First-principles data

Measurements on WO3 (P21/c) find a volume of 13.24 Å³/atom (diffraction).
Q: What does r2SCAN give for tungsten trioxide [Pm3̄m]?
A: The volume is 13.7 Å³/atom.

In experiments on CaZrO3 (Pm-3m), the volume is 12.99 Å³/atom (diffraction).
Q: What does rigid-ion Morse (force field) give for calcium zirconate [Imma]?
A: The volume is 13.2 Å³/atom.

Q: What does PBE give for Na₄Ag₄Se₂TeS [I4mm]?
A: The volume is 22.8 Å³/atom.

Experimentally, AgGaTe2 (I-42d) has a volume of 29.51 Å³/atom (diffraction).
Task: estimate the PET-OMAD-S+D3(BJ) (machine-learned potential) result for chalcopyrite silver gallium telluride.
Answer: volume 28.9 Å³/atom

In the lab, TaCl4 (C2/m) shows a volume of 24.57 Å³/atom (diffraction).
Q: What does PBE+D3(BJ) give for TaCl4 [C2/m]?
A: The volume is 24.2 Å³/atom.

Task: estimate the PBE result for RbNaH2O2 [Pm].
Answer: volume 17.2 Å³/atom

Q: What does PET-OMAD-S (machine-learned potential) give for Ti₂CN [Cmmm]?
A: The volume is 9.6 Å³/atom.

Task: estimate the PBEsol result for Ga₂ScAlP₄ [I2₁2₁2₁].
Answer: volume 21.5 Å³/atom

Q: What does SevenNet-0 (machine-learned potential) give for MgCdSn₂O₆ [R3]?
A: The volume is 12.5 Å³/atom.

Q: What does MACE-MPA-0 (machine-learned potential) give for TaNbO₅ [Cm]?
A: The volume is 19.2 Å³/atom.

Q: What does MACE-MPA-0 (machine-learned potential) give for Sc₂GaAlN₄ [P4/mmm]?
A: The volume is 10.5 Å³/atom.

Q: What does PET-OMAD-S (machine-learned potential) give for In₃N₂As [Imm2]?
A: The volume is 18.9 Å³/atom.

Measurements on CdO (Fm-3m) find a volume of 12.94 Å³/atom (diffraction).
Task: estimate the PBE result for cadmium oxide [Fm3̄m].
Answer: volume 13.5 Å³/atom

Task: estimate the r2SCAN result for AuZnGa [P-62m].
Answer: volume 16.7 Å³/atom

Q: What does PET-OMat-S (machine-learned potential) give for ordered TaAs₀.₅P₀.₅ [Pc]?
A: The volume is 16.7 Å³/atom.

Task: estimate the LDA result for Sc₂AlInGa₂N₆ [C2].
Answer: volume 10.1 Å³/atom

In experiments on GeSe (Pnma), the volume is 22.57 Å³/atom (diffraction).
Task: estimate the PBEsol result for rhombohedral germanium selenide.
Answer: volume 21.7 Å³/atom

Q: What does PET-MAD-S 1.6 (machine-learned potential) give for Mg₂ZnIn [Imm2]?
A: The volume is 20.6 Å³/atom.

Experimentally, AlAs (F-43m) has a volume of 22.67 Å³/atom (diffraction).
Task: estimate the PBEsol result for NaCl-type aluminum arsenide.
Answer: volume 18.1 Å³/atom

Q: What does PET-MAD-S 1.6 (machine-learned potential) give for InGa₂P₂As [Imm2]?
A: The volume is 22.8 Å³/atom.

Q: What does PBEsol give for ordered Ta₀.₅Nb₀.₅N [Imm2]?
A: The volume is 10.7 Å³/atom.

Task: estimate the r²SCAN+rVV10 result for AlGaZnO₄ [Imma].
Answer: volume 9.8 Å³/atom

Q: What does PET-MAD-S 1.6 (machine-learned potential) give for AuCuSn₈ [C222]?
A: The volume is 24.8 Å³/atom.

Experiment gives SrCd (Pm-3m) a volume of 32.07 Å³/atom (diffraction).
Task: estimate the LAK result for SrCd [Pm3̄m].
Answer: volume 35.2 Å³/atom